Simulation summary

crystal  symmetry  case  functional  remark  result  lab value
InAl3N2As2  P3m1  -  PBEsol  -  formation energy -0.30 eV per atom  -
GaGeBi  R3̄m, no. 166  -  optPBE-vdW  -  density of states within about 0.2 eV of the Fermi level 0.192 states/eV per atom  -
B-type Sc2O3  C2/m  +1.5% uniaxial strain along [001]  rigid-ion Morse (force field)  -  volume 11.6 Å³ per atom  unstrained Sc2O3 (Ia-3): volume 11.80 Å³/atom (diffraction)
CaTiCu₂Ge  I4̄m2, no. 119  -  r2SCAN  -  density 5.449 g/cm³; mean distance to the nearest neighbour 2.614 Å; lattice constant a 3.872 Å; lattice constant c 11.69 Å; mean distance from the Cu site to its 5 nearest neighbours 2.549 Å  -
PbSnS₂  P4/mmm, no. 123  -  SCAN  -  volume 25.4 Å³ per atom  -
YSc2Al3N6  P3m1  -  PBEsol  -  elastic constant C44 147.4 GPa; Poisson's ratio (Hill average) 0.225; longitudinal speed of sound in a polycrystal 9.429 km/s; transverse speed of sound in a polycrystal 5.616 km/s; elastic Debye temperature 852.0 K  -
MoBiAs  Cmc2₁, no. 36  -  r²SCAN+rVV10  -  density of states within about 0.2 eV of the Fermi level 0.503 states/eV per atom  -
Cu₃VS₃Se  R3m, no. 160  [112̄0] axis strained by +1.5%, remaining dimensions unchanged  r2SCAN  -  lowest optical phonon at the zone centre (negative if imaginary) 87.59 cm⁻¹; mean electronic relative permittivity 6.975; long-wavelength refractive index (mean over directions) 2.641  -
CoPb₂  I4/mcm, no. 140  lattice parameters set to CoSn₂ values  HSE06  -  lowest optical phonon at the zone centre (negative if imaginary) 88.81 cm⁻¹  -
CuZn5  R32  -  optB88-vdW  -  volume 13.5 Å³ per atom  -
SrPdAg4  F-43m  -  vdW-DF2  -  volume 22.9 Å³ per atom  -
Sc₂InAl₃As₆  Pm, no. 6  -  LDA  -  density of states within about 0.4 eV of the Fermi level 0.323 states/eV per atom  -
Hf₆W₃Pd₂Au  Cmmm, no. 65  -  r2SCAN  -  density of states within about 0.4 eV of the Fermi level 0.692 states/eV per atom; highest zone-centre vibration of the computed cell 170.4 cm⁻¹; energy of mixing from Hf2WPd and Hf2WAu in the P4/mmm structure 4.155 meV/atom  -
wurtzite-derived Mg₂PN₃  -  -  vdW-DF-cx  doubtful: it includes the strain energy of another functional's geometry  formation energy -1.17 eV per atom  -
TaNb2N  Cmmm  on the lattice of TaCr2N  r2SCAN  -  density of states within about 0.2 eV of the Fermi level 0.502 states/eV per atom; mean Fermi velocity 5.180 10⁵ m/s  -
Pb₃SeTe₂  Immm, no. 71  ε_biax = -1% in the (001) plane  BEEF-vdW  -  theoretical band gap 0.68 eV  -